Computed values

Crystal  Space group  System  Theory  Result  observed
Rb2AgMnF6  Fm-3m, no. 225  uniaxial strain ∥ [111]: +1.6%, transverse dimensions constant  vdW-DF-cx  density of states within about 0.2 eV of the Fermi level 0.226 states/eV per atom; spin polarisation near the Fermi level 100 %; largest spin moment on one atom 3.662 μB  -
NbTi3Si2Ge2  Pmmm, no. 47  -1% [001] uniaxial strain  LDA  density of states within about 0.2 eV of the Fermi level 0.599 states/eV per atom; energy relative to the unstrained cell 0.602 meV/atom; uniaxial stress, positive in tension -1.402 GPa  -
TaTi2C3  Immm, no. 71  under +2.25% shear between [001] and [100]  PBE  density of states within about 0.2 eV of the Fermi level 0.273 states/eV per atom; energy relative to the unstrained cell 3.760 meV/atom; shear stress 5.107 GPa  -
CdIn2HfO6  P-6m2, no. 187  -  r2SCAN  density of states within about 0.2 eV of the Fermi level 0.104 states/eV per atom  -
KMnSe2  C2/c, no. 15  -  PBEsol  density of states within about 0.2 eV of the Fermi level 0.551 states/eV per atom; largest spin moment on one atom 2.814 μB  -
TiNbMo2  Imm2  +0.8% uniaxial strain along [100]  PBE  density of states within about 0.2 eV of the Fermi level 0.884 states/eV per atom; mean Fermi velocity 4.129 10⁵ m/s; energy relative to the unstrained cell 0.848 meV/atom; uniaxial stress, positive in tension 1.813 GPa  -
CoTiO2Br2  -  sheet, uniaxially strained in-plane by +1%, normal to a shortest lattice vector  LDA  density of states within about 0.2 eV of the Fermi level 0.611 states/eV per atom; spin polarisation near the Fermi level -87.00 %; largest spin moment on one atom 2.386 μB  -
Co  Im-3m  -  WC  density of states within about 0.2 eV of the Fermi level 1.502 states/eV per atom; mean Fermi velocity 3.198 10⁵ m/s; spin polarisation near the Fermi level -79.81 %; largest spin moment on one atom 1.786 μB  Co (Im-3m): ordered moment 1.7 μB (film, for Co)